Simulation summary

| Compound | Symmetry | Case | experiment | Functional | Remark | Result |
|---|---|---|---|---|---|---|
| cubic PbSnO3 | Pm-3m | using the PbTiO3 cell parameters | unstrained PbSnO3 (Fd-3m): band gap 2.8 eV (powder, UV-vis diffuse reflectance) | PBEsol | - | computed direct gap Eg,dir 2.928 eV |
| Ag4GeCS6 | Cm | - | - | PBE | doubtful | average electronic part of the relative permittivity 6.915; mean long-wavelength refractive index 2.630 |
| VReS4 | P-6m2 | -1.5% biaxial strain in the (0001) plane | - | PBE+D3(BJ) | - | volume per atom 16 Å³ per atom |
| WSTe | R3m | - | - | HSE06@PBE | - | computed VBM–CBM gap 0.9 eV |
| tetragonal Sr2ZrSnO6 | I4/m | (110) biaxial strain, ε = -2% | - | PBE | - | volume per atom 14 Å³ per atom |
| monoclinic InAl2GaSe6 | Cm | - | - | HSE06@PBE | - | computed VBM–CBM gap 1.1 eV |
| β-K2CO3 | - | - | K2CO3 (P21/c): density 2428 kg/m³ (293 K) | PBE | - | lattice parameter along the a axis 5.672 Å; b lattice parameter 10.09 Å; unit cell dimension c 6.957 Å; D_calc 2.339 g/cm³; average nearest-neighbor distance 1.790 Å; β (conventional cell) 99.60 degrees |
| orthorhombic Mg2TaSb3O12 | Cmm2 | - | - | PBEsol | without LO-TO splitting | maximum zone-center phonon frequency (no LO-TO splitting) 831 1/cm |
| rhombohedral SrFe2ZrO6 | R32 | - | - | PBEsol | doubtful: it includes the strain energy of another functional's geometry | E_form -2.2 eV atom⁻¹ |
| orthorhombic NbWV2O8 | Cmm2 | (100) biaxial strain, ε = +2.4% | - | WC | - | DOS near EF (about ±0.4 eV) 0.417 states/eV per atom; spin polarization ratio near the Fermi energy 18.58 %; highest spin moment of any atom 1.571 μB |
| InAlO3 | R32 | - | - | MACE-MPA-0 (machine-learned potential) | - | C44 79.95 GPa; Poisson's ratio from the Hill-averaged bulk and shear moduli 0.299; vL (polycrystal) 7.199 km s⁻¹; vt (polycrystal) 3.855 km s⁻¹; Debye temperature derived from elastic moduli 579.1 K |
| orthorhombic InAl3Sb4 | Amm2 | - | - | mBJ | - | computed VBM–CBM gap 1.4 eV |
| tetragonal LiAlO2 | P41212 | - | a = 5.171, c = 6.284 Å (γ), density 2.55 g/cm³ (γ) | PBEsol | - | lattice parameter along the a axis 5.171 Å; unit cell dimension c 6.258 Å; D_calc 2.617 g/cm³; average nearest-neighbor distance 1.806 Å |
| tetragonal Ba2ScTaO6 | P4/mmm | (001) biaxial strain, ε = -1.2% | - | PET-OMat-S (machine-learned potential) | - | volume per atom 14 Å³ per atom |
| orthorhombic W3MoO12 | Pmm2 | (001) biaxial strain, ε = -0.8% | - | PET-MAD-S 1.6 (machine-learned potential) | - | volume per atom 14 Å³ per atom |
| cubic BaTiO3 | Pm-3m | +2.4% biaxial strain in the (110) plane, other dimensions held | unstrained BaTiO3 (Pm-3m): band gap 3.41 eV (thermal gap from high-temperature equilibrium conductivity (above 600 C), conductivity minimum vs PO2) | PBE | - | computed direct gap Eg,dir 1.764 eV |